{"formula": "FeNiB2", "sg": "Amm2", "xc": "BLYP", "N(E) within ~0.2 eV of EF [states/eV per atom]": 0.442, "average band velocity magnitude at EF [10⁵ m/s]": 2.969, "DOS spin polarization near EF [%]": 7.24, "maximum local spin moment [μB]": 0.822}
{"formula": "LiGaS2", "sg": "Pna21", "case": "(100) surface, 9.8 Å film", "xc": "PBE0@PBE", "theoretical direct band gap [eV]": 4.382, "experimental value": "LiGaS2 (Pna21): optical gap 4.02 eV (at 80 K, from a Tauc plot of absorption, on a single crystal)"}
{"formula": "WSSe", "sg": "R3m", "case": "sheet, 2 layers", "xc": "r2SCAN+rVV10", "remark": "doubtful", "electron affinity (EA) [eV]": 3.37}
{"formula": "TaNbS3Se", "sg": "P3m1", "case": "neutral Ta-site vacancy (V_Ta), 24-atom cell", "xc": "PBE+D3(BJ)", "average outward relaxation of the first-neighbor shell around the defect [angstrom]": 0.048, "maximum host-atom displacement Δr_max [angstrom]": 0.535}
{"formula": "WP2", "sg": "Cmc21", "case": "(010) surface, 5.6 Å film", "xc": "GGA-PBEsol", "mean NN distance [angstrom]": 2.302, "slab thickness d between the centres of the outermost atoms [angstrom]": 4.583, "minimum interatomic distance [angstrom]": 2.224}
{"formula": "(0001)-oriented dhcp Co surface", "case": "18.2 Å film", "xc": "rVV10", "N(E) within ~0.2 eV of EF [states/eV per atom]": 0.903, "DOS spin polarization near EF [%]": -65.73, "maximum local spin moment [μB]": 1.712}
{"formula": "InGa2AlSbAs3", "sg": "Cm", "xc": "r²SCAN", "mean atomic volume [A^3/atom]": 25.6}
{"formula": "CaGa", "sg": "Cmcm", "xc": "RPBE", "N(E) within ~0.4 eV of EF [states/eV per atom]": 0.491}
{"formula": "(110)-oriented Au surface", "sg": "Fm-3m", "case": "17.2 Å film", "xc": "LDA", "mean NN distance [angstrom]": 2.812, "slab thickness d between the centres of the outermost atoms [angstrom]": 15.56, "minimum interatomic distance [angstrom]": 2.772}
{"formula": "GaAl3SbAs3", "sg": "Pm", "xc": "WC", "remark": "doubtful: the gap is so narrow that the bands may be inverted", "orientationally averaged effective hole mass (harmonic average) [m₀]": 0.169}
{"formula": "(0001)-oriented Au2Cu surface", "sg": "P-3m1", "case": "6.6 Å film", "xc": "WC", "N(E) within ~0.2 eV of EF [states/eV per atom]": 0.315}
{"formula": "VSe2", "case": "Br-for-Se substitution (Br_Se) in a sheet, 7.14% Br", "xc": "GGA-PBEsol", "N(E) within ~0.4 eV of EF [states/eV per atom]": 0.542, "DOS spin polarization near EF [%]": 2.22, "total magnetization of the cell [μB]": 3.592}
{"formula": "MoRuCoPtSi8", "sg": "P2/m", "xc": "GGA-PBE", "E_f [eV atom⁻¹]": -0.25}
{"formula": "InAl3NAs3", "sg": "Cm", "case": "neutral In on the As site (In_As) (site 1 of 2), 32-atom cell", "xc": "GGA-PBEsol", "remark": "doubtful", "total magnetization of the cell [μB]": 0.168, "maximum local spin moment [μB]": 0.026}
{"formula": "zinc-blende ZnSe", "sg": "F-43m", "case": "(110) surface, 17.9 Å film", "xc": "rev-vdW-DF2", "theoretical band gap Eg [eV]": 1.53, "experimental value": "bulk ZnSe (F-43m): band gap 2.6 eV (300 K)"}
{"formula": "NiCu", "sg": "Pm-3m", "case": "Ge-for-Cu substitution (Ge_Cu), 12.5% Ge", "xc": "GGA-PBE", "N(E) within ~0.4 eV of EF [states/eV per atom]": 0.680}